Calculated properties

## GaTe in P6_3mc
PBE+D3(BJ) results
mean atomic volume: 29.9 Å3/atom
measured: GaTe (C2/m): volume 29.94 Å³/atom (diffraction)

## GeIr4Si3 in Pm
LAK results
remark: doubtful: it includes the strain energy of another functional's geometry
enthalpy of formation: -0.60 eV per atom

## layered perovskite Sr2MoO4 in I4/mmm
PET-MAD-S 1.6 (machine-learned potential) results
mean atomic volume: 14.0 Å3/atom

## PSbSr in P4/nmm
r2SCAN results
mean atomic volume: 29.1 Å3/atom

## ZrTiN2 in C2/m
revTPSS results
calculated band gap Eg: 0.00 eV

## CoAgBr2 in R3m
PBEsol results
electronic DOS in a window of about ±0.2 eV centered on the Fermi energy: 0.647 states/eV per atom
⟨vF⟩: 1.612 10⁵ m/s
DOS spin polarization near EF: -96.75 %
maximum local spin moment: 1.800 Bohr magnetons

## CSi in I-4m2, ε_biax = -1% in the (001) plane
PBEsol results
electronic DOS in a window of about ±0.2 eV centered on the Fermi energy: 0.197 states/eV per atom
average in-plane stress (tensile positive): -3.046 GPa

## Fe4ScTa in P-3m1
PBE results
a-axis length: 4.869 Å
unit cell dimension c: 7.952 Å